First-principles data

caesium magnesium fluoride (CsMgF3) [Pm-3m, cubic], ε_[111] = -3%, uniaxial
functional: DFT (PBEsol)
directional harmonic mean hole mass ⟨1/m_h*⟩⁻¹: 1.158 mₑ
strain energy: 5.754 meV/atom
uniaxial stress (tension positive): -3.908 GPa

Li2PTaO6 [R3, rhombohedral]
functional: DFT (PBE)
average volume per atom: 10.0 Å³ per atom

WC-type molybdenum mononitride, ε_[1-100] = -2%, uniaxial
functional: r2SCAN meta-GGA
minimum optical phonon frequency ω_min at the Γ point (imaginary modes negative): 492.8 cm⁻¹

SiGe [Ama2, orthorhombic], [100] axis strained by +1.6%, remaining dimensions unchanged
functional: r2SCAN meta-GGA
strain energy: 2.796 meV/atom
uniaxial stress (tension positive): 2.726 GPa

YAlN2 [P3m1, trigonal]
functional: DFT (PBEsol)
effective mass of electrons: 0.31 mₑ

PdAu4Cu3Sn4 [C2/m, monoclinic]
functional: r2SCAN meta-GGA
DOS near E_F (about ±0.4 eV): 0.316 states/eV per atom

Sr3HfSnO7 [I4mm, tetragonal], biaxially strained by +2.25% in the (001) plane, cell otherwise fixed
functional: DFT (PBEsol)
calculated minimum direct band gap: 3.115 eV

SnPbSSe [P3m1, trigonal]
functional: rev-vdW-DF2
mass density: 5.435 g/cc
nearest-neighbor distance averaged over all atoms: 2.815 Å
cell length a: 5.049 Å
lattice parameter c: 6.047 Å
⟨d_NN⟩ (Sn site, 4-fold coordination): 2.867 Å

GaBNSb [P3m1, trigonal]
functional: LDA (VWN)
DOS near E_F (about ±0.2 eV): 0.143 states/eV per atom

LuScFe4O8 [C2/m, monoclinic]
functional: PET-OMat-S (machine-learned potential)
remark: not the ground state
minimum optical phonon frequency ω_min at the Γ point (imaginary modes negative): 61.56 cm⁻¹

InAlO3 [R32, rhombohedral], +0.5% (0001) biaxial strain
functional: DFT (PBEsol)
average volume per atom: 10.6 Å³ per atom

RhCu [P-6m2]
functional: MACE-MPA-0 (machine-learned potential)
average volume per atom: 13.3 Å³ per atom

AlVAs2Br2 [I-4m2, tetragonal]
functional: MACE-MPA-0 (machine-learned potential)
remark: without LO-TO splitting
maximum zone-center phonon frequency (no LO-TO splitting): 294 cm⁻¹

PbBiFeTiO6 [Imm2, orthorhombic], +2% (001) biaxial strain
functional: r2SCAN meta-GGA
calculated band gap E_g: 1.56 eV

MgZnO2 [R-3m, rhombohedral]
functional: DFT-LDA
remark: doubtful
directional harmonic mean hole mass ⟨1/m_h*⟩⁻¹: 1.153 mₑ

W3TaSi5 [Cm, monoclinic]
functional: SevenNet-l3i5 (machine-learned potential)
average volume per atom: 14.7 Å³ per atom

β-quartz silicon(IV) oxide, -1% (10-10) biaxial strain
functional: non-SCC DFTB (tight binding)
strain energy: 1.761 meV/atom
average in-plane stress (tensile positive): -2.179 GPa

Hg2Zn2SeTe3 [R3m, rhombohedral]
functional: PET-OMAD-S (machine-learned potential)
heat of formation: -0.27 eV atom⁻¹

beta-bismuth(I) iodide [C2/m, monoclinic], biaxially strained by +3.6% in the (100) plane, cell otherwise fixed
functional: PBE+D3(BJ)
calculated minimum direct band gap: 0.324 eV
expt.: BiI (C2/m): band gap = 0.12 eV (at 316 K, by angle-resolved photoemission, on a single crystal)

InBN2 [P-6m2, hexagonal]
functional: DFT-LDA
average volume per atom: 14.3 Å³ per atom

TiNiGe2 [Pmn21, orthorhombic], ε_[100] = -2.25%, uniaxial
functional: DFT (PBEsol)
average volume per atom: 14.3 Å³ per atom

Ru2PtNi [Pmmm, orthorhombic]
functional: PET-OMat-S (machine-learned potential)
average volume per atom: 13.6 Å³ per atom

Fe2GaP [P21, monoclinic]
functional: r2SCAN meta-GGA
total magnetic moment per atom: 0.75 Bohr magnetons per atom

AlB7N6Sb2 [Pm, monoclinic]
functional: PBEsol+D3(BJ)
DOS near E_F (about ±0.4 eV): 0.135 states/eV per atom

ZnAl2S4 [Fd-3m]
functional: DFT-LDA
remark: without LO-TO splitting
maximum zone-center phonon frequency (no LO-TO splitting): 457 cm⁻¹

vanadium(IV) selenide (VSe2) [P-3m1, trigonal], in the HfSe2 lattice
functional: r2SCAN meta-GGA
total magnetic moment per atom: 0.36 Bohr magnetons per atom

Al3PAsSb [P3m1, trigonal]
functional: PBE0
calculated band gap E_g: 1.78 eV

TaW4Nb3 [Cmmm, orthorhombic], +2.25% shear, axes [001] and [010]
functional: WC
DOS near E_F (about ±0.2 eV): 0.684 states/eV per atom

FeAlO3 [R32], at 4 GPa
functional: DFT (PBEsol)
cell length a: 4.857 Å
lattice parameter c: 13.22 Å
mass density: 4.826 g/cc
nearest-neighbor distance averaged over all atoms: 1.873 Å

CaMgZr2P4 [P4/mmm, tetragonal]
functional: WC
remark: doubtful: it includes the strain energy of another functional's geometry
heat of formation: -1.05 eV atom⁻¹

FeNi [P-6m2, hexagonal]
functional: rVV10
total magnetic moment per atom: 1.57 Bohr magnetons per atom
expt.: Fe0.5Ni0.5 (alloy, Fm-3m): saturation moment per atom = 1.65 μB (magnetisation)

InGaSbCl [P3m1, trigonal]
functional: vdW-DF-C09
average volume per atom: 27.6 Å³ per atom